First-principles data

| compound | symmetry | system | theory | remark | result | expt. |
|---|---|---|---|---|---|---|
| LiTaO3(11−20) (lithium niobate structure) with an Au(001) overlayer | - | - | r²SCAN+rVV10 | this method failed a lab check: a work of adhesion's change between two substrates | work of separation 0.54 J/m²; adhesion energy Wad (capped at twice the metal's surface energy) 0.54 J/m²; wetting angle θ 129 deg | - |
| TaB(010) grown on RaF2(111) | - | - | r²SCAN+rVV10 | this method failed a lab check: work of separation | work of separation 0.80 J/m² | - |
| Ca3AuAl3Sn2 | P-62m, no. 189 | 197Au Mössbauer spectrum | DFT-r2SCAN | - | quadrupole splitting ΔEQ of Au -0.11 mm/s; EFG Vzz (Au) -1.04 ×10²¹ V/m²; EFG asymmetry parameter η at the Au site 0.00 | - |
| Cd3MnI8 | R-3m, no. 166 | - | r²SCAN + spin-orbit coupling | - | orbital moment of Mn with magnetisation in the [−1 1 −0.10] direction 0.026 μB; m_orb(Mn) for M ∥ [110] 0.026 μB | - |
| C18H42O2OsP2 | P-1, no. 2 | 189Os Mössbauer spectrum | r²SCAN+rVV10 | - | quadrupolar coupling constant at the Os nucleus 35.71 mm/s; EFG Vzz (Os) 50.1 ×10²¹ V/m²; EFG asymmetry parameter η at the Os site 0.80 | - |
| Sr2Pt2Sn | C2/c | - | DFT-r2SCAN | - | EFG Vzz (Pt) 31.1 ×10²¹ V/m²; EFG asymmetry parameter η at the Pt site 0.48 | - |
| IrCu5Al6 | Immm, no. 71 | - | DFT-r2SCAN | - | EFG Vzz (Ir) -4.61 ×10²¹ V/m²; EFG asymmetry parameter η at the Ir site 0.68; Ir quadrupolar coupling magnitude 91.0 MHz; highest pure quadrupole resonance frequency of iridium 48.8 MHz | - |
| ScCoCuIn | F-43m, no. 216 | - | r²SCAN + spin-orbit coupling | - | magnetocrystalline anisotropy energy per unit volume -0.060 MJ/m³; MAE -0.024 meV per magnetic atom | - |
| Ti2WAu | P4/mmm | - | DFT-r2SCAN | - | EFG Vzz (Au) -25.9 ×10²¹ V/m²; EFG asymmetry parameter η at the Au site 0.00; Au quadrupolar coupling magnitude 343 MHz; highest pure quadrupole resonance frequency of gold 172 MHz | - |
| cubic BAs | F-43m | interstitial As | DD-RSH-CAM | - | (1+/0) donor level above the valence band 0.38 eV; (1+/0) donor level below the conduction band 1.42 eV; (0/1−) acceptor level above the valence band 0.98 eV; (0/1−) acceptor level below the conduction band 0.82 eV | - |
| Zr2CuAu | P4mm | - | DFT-r2SCAN | - | EFG Vzz (Au) -13.3 ×10²¹ V/m²; EFG asymmetry parameter η at the Au site 0.00 | - |
| L12 YPt3 | - | - | PBE0 | - | ΔHf -1.12 eV/atom | formation enthalpy -347.6 kJ/mol (direct synthesis calorimetry) |
| CaAuZn3 | Cmcm | - | DFT-r2SCAN | - | EFG Vzz (Au) -11.8 ×10²¹ V/m²; EFG asymmetry parameter η at the Au site 0.28 | - |
| Ba6GaN | R-3, no. 148 | - | DFT-r2SCAN | - | ρλ figure of merit along the worst transport axis 311 ×10⁻¹⁶ Ω m² | - |
| LiMoCl6 | P1, no. 1 | - | r²SCAN+U+rVV10 | - | E_above_hull 8 meV per atom; theoretical density 2.83 g/cm³ | - |
| trigonal SiO2(01-11) grown on Sr3SiO(010) | - | - | r²SCAN+rVV10 | - | work of separation 2.02 J/m²; interface dipole 1.39 eV | - |